Computed values

TiZrMn2O6 (R3), +1.5% biaxial strain in the (0001) plane / DFT (LDA) / maximum atom-resolved spin moment: 4.226 μB / strain energy Es: 4.820 meV atom⁻¹ / mean in-plane stress (negative in compression): 5.008 GPa
Mn4Hf9P (P6_3/mmc) / DFT (PBE) / maximum atom-resolved spin moment: 1.170 μB
Mn2AsPS6, two-dimensional structure, +1.5% biaxial strain in its plane / SCAN / maximum atom-resolved spin moment: 4.052 μB
Gd2Mg3Ca3 (R-3m), -1.2% biaxial strain in the (0001) plane / DFT (PBEsol) / maximum atom-resolved spin moment: 6.931 μB / strain energy Es: 2.230 meV atom⁻¹ / mean in-plane stress (negative in compression): -0.886 GPa
MnCdTe2 (Cm), +2.25% shear strain between [100] and [010] / rSCAN / maximum atom-resolved spin moment: 4.213 μB
Co3GdSi2 (Imma) / PBE+U / maximum atom-resolved spin moment: 6.910 μB
Al2FeLa3O9 (P4/mmm) / DFT (LDA) (remark: doubtful) / maximum atom-resolved spin moment: 2.030 μB
AlFeO3 (R32), at 2 GPa / DFT (r2SCAN) / maximum atom-resolved spin moment: 3.779 μB
ScAu2FeO4 (C2/m), +1% biaxial strain in the (001) plane / DFT (PBEsol) / maximum atom-resolved spin moment: 3.761 μB
NiCuRb2F6 (Fm-3m) / DFT (r2SCAN) / maximum atom-resolved spin moment: 1.680 μB
CoNiF4 (Cmmm) / optB88-vdW / maximum atom-resolved spin moment: 2.583 μB
CdMn3O6 (Cmmm) / PBE+U / maximum atom-resolved spin moment: 3.890 μB
Al2MnTe4 (I-42m), +3.6% shear strain between [001] and [100] / HSEsol / maximum atom-resolved spin moment: 4.431 μB
CrMnAgF6 (P321) / DFT (r2SCAN) / maximum atom-resolved spin moment: 4.610 μB
Cr4AlCuS8 (F-43m), +1% biaxial strain in the (111) plane / DFT (PBE) / maximum atom-resolved spin moment: 3.004 μB [observed: unstrained Cr4AlCuS8 (F-43m): ordered moment 2.2 μB (for Cr, 2 K, powder neutron diffraction)]
Cu2SrB2O6 (I4/mcm) / mBJ (remark: not the ground state; doubtful) / maximum atom-resolved spin moment: 0.755 μB